formula  space group  case  method  remark  top optical phonon [cm-1]  experimental value
Pd₃Ta  Pmmn  on the lattice of TaNi3  r²SCAN  without LO-TO splitting  357  -
Cu3Rh4Ge2  P-3m1  -  MACE-MPA-0 (machine-learned potential)  without LO-TO splitting  220  -
Ga2Al2As3Sb  C2  -2% biaxial strain in the (001) plane  GGA-PBEsol  without LO-TO splitting  362  -
Na₂H₂ClF₃  Pm  +4.5% biaxial strain in the (001) plane  MACE-MPA-0 (machine-learned potential)  without LO-TO splitting  1715  -
K2MgSnTe4  I-42m  -  PET-OMAD-S (machine-learned potential)  without LO-TO splitting  245  -
Al₆P₂AsSb₃  P3m1  -  PET-OMAD-S (machine-learned potential)  without LO-TO splitting  416  -
Zn₅S₂Se₃  Imm2  -  GGA-PBEsol  without LO-TO splitting  326  -
magnesite (MgCO3)  R-3c  -  GGA-PBEsol  without LO-TO splitting  1449  highest zone-centre phonon = 1446 cm⁻¹ (single crystal, Raman)
Mg₂PN₃  Cmc2₁  +1% uniaxial strain along [001]  GGA-PBEsol  without LO-TO splitting  985  -
ZnMg₃O₄  Cmmm  at 4 GPa  GGA-PBEsol  without LO-TO splitting  573  -
Hg3ZnS2Te2  Pmm2  -  r²SCAN  without LO-TO splitting  252  -
Zn₇S₅Te₂  R3m  -  Stillinger-Weber (force field)  without LO-TO splitting  448  -
Ag₂Ti  P4/nmm  -  HSE  without LO-TO splitting  313  -
K2TiCl2I4  C2/m  on the lattice of K2HfCl2I4  r²SCAN  without LO-TO splitting  359  -
GaIn₄AsSb₄  R3m  at 4.5 GPa  GGA-PBEsol  without LO-TO splitting  228  -
Ni₃RuLu₂  R3̄m  -  HSE  without LO-TO splitting  278  -